Calculated properties

## gamma-silver sulfide iodide
LDA results
direction-averaged hole mass mh (harmonic mean): 0.847 mₑ

## FeCo3 [Pm-3m]
MACE-MPA-0 (machine-learned potential) results
structural energy difference relative to the Pmm2 form: 2.23 meV atom⁻¹

## CdZnSSe [Pmm2], at 0.5 GPa
HSE06@PBE results
theoretical VBM–CBM gap: 2.0 eV
measured: Cd0.5Zn0.5S0.5Se0.5 (wurtzite, P63mc): band gap = 2.43 eV (film, 300 K, optical transmission)

## GeSe, sheet
SevenNet-0 (machine-learned potential) results
in-plane ⟨Y2D⟩: 17.53 N/m

## Fe2AlO4 [Imma]
PBEsol results
remark: not the ground state; doubtful: the run may have ended in a false, metastable or unconverged electronic or spin state
volume: 10 A^3/atom

## TiRu [Pm-3m], on the lattice of ScRu
PBE results
density of electronic states g(E) within roughly 0.2 eV on either side of the Fermi level: 0.265 states/eV per atom
mean Fermi speed: 6.114 10⁵ m/s
free-carrier plasma energy averaged over all directions: 3.928 eV
⟨ρλ⟩ (orientational average): 19.81 10⁻¹⁶ Ω m²

## ordered Mg0.4Cd0.6O [Imm2]
PBEsol results
theoretical Eg^dir: 0.615 eV

## TiWVC2 [R3m], +3.6% (0001) biaxial strain
r2SCAN results
unit cell dimension a: 3.119 Å
lattice constant c: 20.80 Å
density ρ: 8.716 g cm⁻³
mean NN distance: 2.114 Å
shortest center-to-vertex distance in the W coordination polyhedron: 2.091 Å
distance from tungsten to the furthest atom in its first coordination sphere: 2.091 Å

## In2GaPAs2 [P3m1]
PBEsol results
formation enthalpy: -0.2 eV per atom

## germania (GeO2) [C222_1]
PBEsol results
remark: without LO-TO splitting
highest-frequency Γ mode without LO–TO splitting: 1030 cm⁻¹
measured: GeO2 (rutile, P42/mnm): highest zone-centre phonon = 870 cm⁻¹ (B2g Raman)

## beta-Si3N4 [P63/m]
PBE results
volume: 11 A^3/atom
measured: volume = 10.39 Å³/atom (150 K, diffraction)

## STO (SrTiO3) [R3m]
PBEsol+U results
theoretical Eg^dir: 2.604 eV
measured: SrTiO3 (cubic perovskite, Pm-3m): smallest direct gap = 3.77 eV (single crystal, 300 K, spectroscopic ellipsometry)